First-principles data

compound, space group, system, method, remark, result, measured
CsPbClBr2, "P4/mmm, tetragonal", -, TPSS, -, calculated band gap 1.95 eV, CsPbClBr2 (phase not stated): band gap 2.57 eV (polycrystal)
ordered Mg0.25Zn0.75O, "P3m1, trigonal", (11-20) plane strained biaxially by +1%, GW (G0W0 from PBE), -, calculated smallest valence-to-conduction band gap at the same k-point 2.450 eV, "Mg0.25Zn0.75O (alloy, P63mc): band gap 3.83 eV (film, optical absorption)"
FeMo2, P-3m1, P-3m1 order with 67% unlike pairs, MS2, -, cell volume per atom 14.1 Å3/atom, -
B19′ NiTi, -, -, DFT-PBEsol, -, cell volume per atom 13.2 Å3/atom, volume 13.73 Å³/atom (diffraction)
ordered Zr0.25Ti0.75O2, "Cm, monoclinic", pressurized to 5 GPa, DFT-r2SCAN, doubtful, CBM effective mass 2.12 mₑ, -
KBSi2O6, "P2_12_12_1, orthorhombic", "ε = +3% along [001], all other strain components zero", DFT-r2SCAN, -, mean nearest-neighbour (NN) spacing 1.657 Å; min. K–1NN distance 2.723 Å; longest K–X distance (X = first-shell neighbor) 2.723 Å, -
LiVF3, "R-3, rhombohedral", (0001) plane strained biaxially by -4.5%, WC, -, magnetic moment 0.00 μ_B/atom, -
TiTaVSi6, "P2, monoclinic", (100) plane strained biaxially by +2%, DFT-r2SCAN, -, longest Si–X distance (X = first-shell neighbor) 3.295 Å; lattice strain perpendicular to the (100) planes -0.572 %, -
WTi2SnS8, "C2/m, monoclinic", under uniaxial strain of +2% in the [001] direction, MS2, -, DOS near EF (about ±0.4 eV) 0.368 states/eV per atom, -
ordered Ta0.4Nb0.6N, "P-6m2, hexagonal", (0001) plane strained biaxially by +0.8%, DFT-PBEsol, -, lattice strain perpendicular to the (0001) planes -0.294 %, -
antifluorite Li2Te, -, -, vdW-DF-C09, -, min. optical phonon freq. at Γ (imag. as negative) 258.3 cm-1, -
ordered Cd0.75Zn0.25S0.75Se0.25, "R3m, rhombohedral", (10-10) plane strained biaxially by +2.4%, DFT-HSE06, -, calculated band gap 1.97 eV, -
NaInF4, R-3m, -, DFT (LDA), -, calculated band gap 4.29 eV, -
Rb2Te, P63/mmc, -, SCAN, -, CBM effective mass 0.26 mₑ, -
CoFe, "Cmmm, orthorhombic", "ε = +1% along [001], all other strain components zero", DFT-PBEsol, -, degree of spin polarisation around EF -64.15 %; longitudinal stress in uniaxial tension (+) or compression (−) 3.795 GPa, -
RbCl, "Pm-3m, cubic", (110) plane strained biaxially by -2.4%, rSCAN, -, cell volume per atom 29.1 Å3/atom, unstrained RbCl (Fm-3m): volume 35.60 Å³/atom (diffraction)
Er3V2C6, P63/m, -, DFT-PBE, -, ΔHf -0.36 eV/atom, -
ordered PtGe0.5Si0.5, "P2_1/m, monoclinic", (010) plane strained biaxially by +1.5%, DFT-PBE, -, cell volume per atom 16.4 Å3/atom, -
Ti6CN5, P2/m, +1.5% uniaxial strain along [010], DFT (LDA), -, calculated band gap 0.00 eV, -
PbGeCTe, -, sheet, DFT-PBEsol, -, DOS near EF (about ±0.2 eV) 0.220 states/eV per atom, -
CsRbSnF6, "P3m1, trigonal", -, GW (G0W0 from PBE), -, calculated band gap 9.42 eV, -
As2OTe2, "P4/nmm, tetragonal", pressurized to 6 GPa, SCAN, doubtful, DOS near EF (about ±0.2 eV) 0.124 states/eV per atom, -
rock-salt ScAs, Fm-3m, -, DFT-PBE, -, DOS near EF (about ±0.2 eV) 0.135 states/eV per atom, -
ordered AlP0.5As0.5, "P-4m2, tetragonal", -, GW (G0W0 from LDA), -, calculated band gap 1.85 eV, -